Computed values

| Crystal | Space group | System | Functional | Remark | Result | experiment |
|---|---|---|---|---|---|---|
| Fe3Pt3PdNi5 | Pm | - | DFT (PBE) | - | minimum first-shell distance around Fe 2.463 angstrom; longest Fe–X distance (X = first-shell neighbor) 2.811 angstrom | - |
| SnPbSSe | R3m | - | DFT-LDA | - | C44 55.33 GPa; ν (Hill average) 0.255; aggregate compressional wave velocity VP 3.889 km s⁻¹; transverse sound velocity vt of the polycrystalline aggregate 2.232 km s⁻¹; elastic Debye temperature θD 252.3 K | - |
| SrRuO3 | I4/mcm | - | DFT (PBE) | - | density of states within about 0.2 eV of the Fermi energy 0.437 states/eV per atom; spin polarisation near the Fermi level -35.99 %; maximum local spin moment 1.316 Bohr magnetons | SrRuO3 (perovskite, Pnma): ordered moment 1.4 μB (for Ru, neutron diffraction) |
| KLiO8I2 | R-3m | at 5 GPa | DFT (PBEsol) | - | volumetric strain -14.12 % | - |
| zinc-blende CdS | - | - | HSE06 hybrid DFT | - | calculated smallest direct gap 1.963 eV | band gap 2.4 eV (sphalerite) |
| Fe2PtNi | Pmm2 | - | DFT (PBEsol) | - | density of states within about 0.2 eV of the Fermi energy 0.890 states/eV per atom; mean Fermi speed 2.938 10⁵ m/s; spin polarisation near the Fermi level -48.99 %; maximum local spin moment 2.656 Bohr magnetons | - |
| HgPbSe2 | P3m1 | - | LAK | - | directionally averaged hole effective mass (harmonic mean) 0.556 m₀ | - |
| PdNi3Sn4 | Pm | - | PBEsol+SOC | - | calculated energy gap 0.00 eV | - |
| Cs2LiBiI6 | P4/mmm | - | HSE06@PBE | - | calculated smallest direct gap 0.870 eV | - |
| ordered Sn0.75Ge0.25Te | - | ultrathin sheet | HSE06@PBE | doubtful | E_vac − E_CBM 3.61 eV | - |
| PdPt3 | Pmmm | - | PET-OMat-S (machine-learned potential) | - | bulk modulus 224 GPa | - |
| ordered Hf0.5Zr0.5Ge0.5Si0.5O4 | P-1 | - | DFT-LDA | - | crystallographic density Dx 6.637 g/cm^3; average nearest-neighbour interatomic distance 1.859 angstrom; lattice parameter a 4.578 angstrom; unit-cell edge length b 5.450 angstrom; lattice parameter c 5.455 angstrom; average of the 6 shortest interatomic distances from the Zr site 2.061 angstrom | - |
| cubic TlI | Pm-3m | - | DFT (PBEsol) | - | volume 35.2 Å3/atom | volume 36.99 Å³/atom (diffraction) |
| B27 TiSi | - | under uniaxial strain of +2% in the [001] direction | r2SCAN meta-GGA | - | longest Si–X distance (X = first-shell neighbor) 2.772 angstrom; average lateral strain -0.416 % | - |
| CdMnTe2 | Cm | - | RPBE | - | maximum local spin moment 4.059 Bohr magnetons | - |
| PbMgZr2O6 | R3m | - | DFT (PBEsol) | - | electron effective mass 0.63 m₀ | - |
| CdBeH2F2 | Cmmm | - | PBE+D3(BJ) | doubtful | electron effective mass 0.38 m₀ | - |
| CrS2 | R-3m | - | DFT-LDA | doubtful | volume 16.4 Å3/atom | - |
| WCu | P4/nmm | under biaxial strain of -0.8% in the (100) plane | PW91 | - | density of states within about 0.2 eV of the Fermi energy 0.525 states/eV per atom; mean Fermi speed 4.060 10⁵ m/s | - |
| zinc-blende CdTe | F-43m | +1% biaxial strain in the (111) plane | B3LYP | - | calculated energy gap 1.56 eV | unstrained CdTe (F-43m): band gap 1.47 eV (300 K) |
| InScO3 | P3m1 | -1.2% biaxial strain in the (11-20) plane | r2SCAN meta-GGA | - | strain energy per atom 2.462 meV atom⁻¹; mean in-plane normal stress in the tension-positive convention -2.526 GPa | - |
| Ge2BiGaTe5 | P3m1 | P3m1 configuration, 10% heteroatomic pairs | DFT-LDA | doubtful: it includes the strain energy of another functional's geometry | energy difference ΔE with respect to the P3m1 arrangement having 20% dissimilar-atom pairs 8.974 meV atom⁻¹ | - |
| trigonal MnBi2Se4 | - | - | rev-vdW-DF2 | - | maximum local spin moment 4.240 Bohr magnetons | MnBi2Se4 (C2/m): ordered moment 3.45 μB (single crystal, for Mn, 4.2 K, single-crystal neutron diffraction) |
| HfWTi2Si4 | Pm | +2% biaxial strain in the (010) plane | r2SCAN meta-GGA | - | volume 15.3 Å3/atom | - |
| Mn6ZnSnC2 | P4/mmm | under uniaxial strain of +2.4% in the [100] direction | MACE-MPA-0 (machine-learned potential) | - | volume 12.1 Å3/atom | - |
| MoO3 | - | sheet, +1.5% biaxial strain in its plane | PET-OMAD-S (machine-learned potential) | - | strain energy per atom 3.733 meV atom⁻¹; mean in-plane 2D stress (positive = tensile) 2.129 N/m | - |
| TaMoCo4Ni2 | Amm2 | under biaxial strain of -0.8% in the (010) plane | DFT-LDA | - | lattice parameter a 4.017 angstrom; unit-cell edge length b 5.128 angstrom; lattice parameter c 8.563 angstrom; crystallographic density Dx 11.86 g/cm^3; average nearest-neighbour interatomic distance 2.431 angstrom; minimum first-shell distance around Ni 2.391 angstrom | - |
| Cd3MgSn2O8 | Pm | -2% biaxial strain in the (100) plane | DFT (PBEsol) | - | mean in-plane normal stress in the tension-positive convention -5.086 GPa | - |
| WC-type NbN | - | - | DFT (PBEsol) | - | volume 10.6 Å3/atom | volume 10.44 Å³/atom (diffraction) |
| TiSnS3Se | P3m1 | - | PBE+D2 | doubtful: the gap is so narrow that the bands may be crossed or inverted | calculated energy gap 0.10 eV | - |
| CaSn2ZnSe4 | P4mm | pressure: 1 GPa | rev-vdW-DF2 | - | lattice parameter a 5.091 angstrom; lattice parameter c 7.765 angstrom; crystallographic density Dx 5.435 g/cm^3; average nearest-neighbour interatomic distance 2.741 angstrom; minimum first-shell distance around Ca 2.965 angstrom; longest Ca–X distance (X = first-shell neighbor) 2.965 angstrom | - |
| CaMgZn4As4 | P2/m | -3.6% (001) biaxial strain, out-of-plane dimension fixed | DFT (PBEsol) | - | strain energy per atom 26.73 meV atom⁻¹; mean in-plane normal stress in the tension-positive convention -6.609 GPa | - |